First-principles data

LaAgSe2 (P2/m) by r2SCAN meta-GGA -> V/N 28.9 Å^3/atom
CaInLiY (F-43m) by HSE12s+SOC -> compression modulus 39 GPa
ClHORb2 (P2_1/m) by HSEsol -> calculated bandgap 5.20 eV
BN4SbSi (R3) by r2SCAN meta-GGA -> effective mass of electrons 0.63 mₑ
GaMg (R-3m) by LDA (VWN) -> in-plane ρλ product 7.385 10⁻¹⁶ Ω m², ρλ along the c-axis 8.270 10⁻¹⁶ Ω m²
Ni2Pt7 (P-31m), pressurized to 5 GPa by PBEsol+SOC -> net spin moment 0.31 μ_B/atom
GaAlNAs (R3m) by DFT (PBEsol) -> basal-plane ρe-ph at 300 K 43.83 μΩ cm, phonon contribution to the c-axis resistivity at 300 K 61.14 μΩ cm, EPC constant λ 0.379, 300 K electron mean free path 7.239 nm
C2HfNV2 (P3m1), at the lattice parameters of HfTi2C2N by r2SCAN meta-GGA -> mean distance to the closest neighbouring atom 2.161 angstrom, average distance from the V site to its 6 nearest neighbors 2.186 angstrom
ordered Zr0.5Hf0.5N (R-3m), at the lattice parameters of YHfN2 by DFT (PBEsol) -> mean density of states in a window of roughly ±0.2 eV centred on EF 0.343 states/eV per atom, average vF 7.881 10⁵ m/s, direction-averaged Drude plasma frequency 7.367 eV, ωp (basal plane) 7.663 eV, mean ρ0 × λ over crystal directions 8.156 10⁻¹⁶ Ω m², in-plane ρλ product 7.695 10⁻¹⁶ Ω m²
scheelite-type CaMoO4 (I41/a), +2% biaxial strain in the (001) plane by HSE06 hybrid DFT -> calculated bandgap 4.90 eV; vs lab value: unstrained CaMoO4 (I41/a): band gap = 4.76 eV (single crystal, optical absorption edge)
AlCu (Pmmm), at the lattice parameters of PtAl by DFT (PBEsol) -> mean distance to the closest neighbouring atom 2.650 angstrom, average distance from the Cu site to its 8 nearest neighbors 2.650 angstrom
AsBaBiO6 (P312) by MS-PBEl (remark: doubtful) -> orientationally averaged effective hole mass (harmonic average) 6.700 mₑ